At the r2SCAN level, Cd4Se3Te (Cm) (-1.2% biaxial strain in the (100) plane) shows a unit cell dimension a of 16.41 angstrom, a b lattice parameter of 4.368 angstrom, a c of 7.544 angstrom, a D_calc of 5.628 g/cm3, a mean distance to the closest neighbouring atom of 2.671 angstrom and a smallest first-neighbour distance of selenium of 2.648 angstrom.
At the r2SCAN level, HfNb3O8 (#166) (ε_biax = -1% in the (0001) plane) shows a unit cell dimension a of 3.550 angstrom, a c of 34.11 angstrom, a D_calc of 7.830 g/cm3 and a mean distance to the closest neighbouring atom of 2.141 angstrom.
At the PBEsol level, wurtzite cuprous hydride (ε_biax = -1.2% in the (0001) plane) shows a unit cell dimension a of 2.795 angstrom, a c of 4.564 angstrom, a D_calc of 6.942 g/cm3, a mean distance to the closest neighbouring atom of 1.709 angstrom, a smallest first-neighbour distance of copper of 1.709 angstrom and a longest Cu–X distance (X = first-shell neighbor) of 1.721 angstrom. In experiments on unstrained CuH (wurtzite, P63mc), a = 2.893, c = 4.614 Å and the density is 6.39 g/cm³.
According to r2SCAN, Pb5CdS3Te3 (#156) has a unit cell dimension a of 4.365 angstrom, a c of 21.37 angstrom, a D_calc of 7.662 g/cm3 and a mean distance to the closest neighbouring atom of 3.057 angstrom.
According to r2SCAN, CrV3P4 (#6) (ε_biax = +1% in the (001) plane) has a unit cell dimension a of 5.491 angstrom, a b lattice parameter of 3.186 angstrom, a c of 6.021 angstrom, a D_calc of 5.183 g/cm3, a mean distance to the closest neighbouring atom of 2.322 angstrom and a smallest first-neighbour distance of phosphorus of 2.299 angstrom.
According to r2SCAN, Sr3LaRuZnO8 (Amm2) (-1.6% biaxial strain in the (100) plane) has a unit cell dimension a of 5.651 angstrom, a b lattice parameter of 5.459 angstrom, a c of 12.39 angstrom, a D_calc of 6.049 g/cm3, a mean distance to the closest neighbouring atom of 2.094 angstrom and a smallest first-neighbour distance of oxygen of 1.917 angstrom.
At the HSE06 level, BaSn2Te3 (#164) (-1.2% strain applied along the [0001] axis) shows a unit cell dimension a of 4.667 angstrom, a c of 22.77 angstrom, a D_calc of 5.856 g/cm3, a mean distance to the closest neighbouring atom of 3.261 angstrom, a smallest first-neighbour distance of tellurium of 3.216 angstrom and a longest Te–X distance (X = first-shell neighbor) of 3.451 angstrom.
According to r2SCAN, D022 NbPd3 (ε_biax = -1.2% in the (001) plane) has a unit cell dimension a of 3.858 angstrom, a c of 8.134 angstrom, a D_calc of 11.31 g/cm3, a mean distance to the closest neighbouring atom of 2.728 angstrom, a smallest first-neighbour distance of niobium of 2.728 angstrom and a longest Nb–X distance (X = first-shell neighbor) of 2.803 angstrom. As measured, unstrained NbPd3 (I4/mmm) has a = 3.895, c = 7.913 Å (diffraction).
At the r2SCAN+D3(BJ) level, C3H6Cl6Si3 (#2) shows a unit cell dimension a of 6.227 angstrom, a b lattice parameter of 8.161 angstrom, a c of 12.65 angstrom, a D_calc of 1.859 g/cm3, a mean distance to the closest neighbouring atom of 1.541 angstrom and a smallest first-neighbour distance of silicon of 1.851 angstrom. Experiment gives C3H6Cl6Si3 (P-1) a = 6.269, b = 8.241, c = 12.869 Å (single crystal, 293 K, single-crystal X-ray diffraction, on the paper's own axes).
At the r2SCAN level, Ti7W5 (#65) (ε_biax = +1.5% in the (001) plane) shows a unit cell dimension a of 6.533 angstrom, a b lattice parameter of 19.42 angstrom, a c of 3.152 angstrom, a D_calc of 10.41 g/cm3, a mean distance to the closest neighbouring atom of 2.728 angstrom and a smallest first-neighbour distance of titanium of 2.686 angstrom.
At the r2SCAN level, Pt3CuSi6 (#166) shows a unit cell dimension a of 3.941 angstrom, a c of 35.14 angstrom, a D_calc of 8.616 g/cm3 and a mean distance to the closest neighbouring atom of 2.463 angstrom.
At the r2SCAN level, ZrAuIn (#216) shows a unit cell dimension a of 6.470 angstrom, a D_calc of 9.884 g/cm3 and a mean distance to the closest neighbouring atom of 2.802 angstrom.
According to PBEsol, Y2FeAu (#123) (ε_biax = +1.5% in the (001) plane) has a unit cell dimension a of 3.457 angstrom, a c of 6.883 angstrom, a D_calc of 8.692 g/cm3, a mean distance to the closest neighbouring atom of 2.958 angstrom, a smallest first-neighbour distance of gold of 3.057 angstrom and a longest Au–X distance (X = first-shell neighbor) of 3.457 angstrom.
At the r2SCAN level, MgSnCSe (#5) shows a unit cell dimension a of 7.629 angstrom, a b lattice parameter of 11.45 angstrom, a c of 5.323 angstrom, a D_calc of 4.664 g/cm3 and a mean distance to the closest neighbouring atom of 2.277 angstrom.
At the r2SCAN level, wadsleyite (dimagnesium silicate) shows a unit cell dimension a of 5.694 angstrom, a b lattice parameter of 11.43 angstrom, a c of 8.232 angstrom, a D_calc of 3.489 g/cm3, a mean distance to the closest neighbouring atom of 1.780 angstrom and a smallest first-neighbour distance of silicon of 1.636 angstrom. Experiment gives it a = 5.694, b = 11.46, c = 8.256 Å (diffraction, on the paper's own axes) and a density of 3.47 g/cm³ (wadsleyite, up to 3 wt% possible).
According to r2SCAN, MnP-type palladium monosilicide (#62) has a unit cell dimension a of 5.570 angstrom, a b lattice parameter of 3.462 angstrom, a c of 6.125 angstrom, a D_calc of 7.565 g/cm3, a mean distance to the closest neighbouring atom of 2.435 angstrom and a minimum distance from Pd to any other atom of 2.435 angstrom. When it is measured, a = 5.65, b = 3.4, c = 6.15 Å (powder, X-ray diffraction, on the paper's own axes) and the density is 7.69 g/cm³.